## Fe10Si (C2/m), (100) surface, 14.9 Å film
HSE12 results
net moment: 2.64 μB/atom

## Fe6Ge2Mn3Si (Immm)
r2SCAN results
net moment: 1.36 μB/atom

## EuVO4, (001) film, about 11 Å thick, with S for the outermost O
r2SCAN results
net moment: 1.08 μB/atom

## Fe2PtNi (I-4m2), (100) surface, 7.3 Å film
HSEsol results
net moment: 1.94 μB/atom

## IrNi4, film with its surfaces parallel to the (100) planes, about 8 Å thick ({310} on the underlying cubic axes)
vdW-DF-cx results
net moment: 0.57 μB/atom

## AgDySb2 (P4/nmm)
r2SCAN results
net moment: 1.20 μB/atom
observed: saturation moment per atom 2.525 μB (in a saturating field, in the basal plane, 2 K, magnetisation)

## L10 FeNi (110), 3.5 Å film
PBEsol+SOC results
net moment: 1.78 μB/atom

## Fe2RuSc3Si3 (Amm2)
r2SCAN results
remark: doubtful: it relaxed to a cell whose proportions differ from the given one's by over 8%
net moment: 0.48 μB/atom

## MnPt2Ni9, (0001) film, about 12 Å thick ({111} on the underlying cubic axes)
PBEsol results
net moment: 0.85 μB/atom

## Ba4CuF4FeO4 (Cmmm)
N12 results
net moment: 0.21 μB/atom

## As2CuMg2O8 (001) (P-1), 18.6 Å film
HISS results
net moment: 0.08 μB/atom

## O6SnV2 (11-20) (P-31m), 7.3 Å film
r2SCAN results
net moment: 0.00 μB/atom

## Ni5Pt (P-3m1)
PBEsol results
net moment: 0.58 μB/atom

## NbCo6Al5 (Cmmm), (010) surface, 12.2 Å film
PBEsol results
net moment: 0.00 μB/atom

## Al2CTi6 (Fm-3m)
LDA results
net moment: 0.16 μB/atom

## Co4InS8 (001) (F-43m), 4.8 Å film
r2SCAN results
net moment: 0.23 μB/atom

## FeTaTi (Imma)
r2SCAN+rVV10 results
net moment: 0.35 μB/atom

## Al3CoSn2Zr3 (10-10) (P-62m), 6.0 Å film
PBEsol results
net moment: 0.00 μB/atom

## IrNiO4 (110) (I41md), 6.6 Å film
PBEsol results
remark: doubtful
net moment: 0.05 μB/atom

## CNaNpO5 (100) (Pmn21), 7.3 Å film
r2SCAN results
remark: doubtful: the cell isn't fully relaxed
net moment: 0.25 μB/atom

## Cr2PdTe6 (P-31m), 2D slab, 1 layer
PBEsol+SOC results
net moment: 0.57 μB/atom

## Cu2Pt, film with its surfaces parallel to the (001) planes, about 11 Å thick, with Ni for the outermost Cu
HSE06 results
net moment: 0.19 μB/atom

## Ag2Cr2S6Sb (010) (C2/m), 10.7 Å film
TM results
net moment: 0.45 μB/atom

## barium manganese fluoride (010) (Cmc21), 15.1 Å film
LDA+U results
remark: not the ground state
net moment: 0.83 μB/atom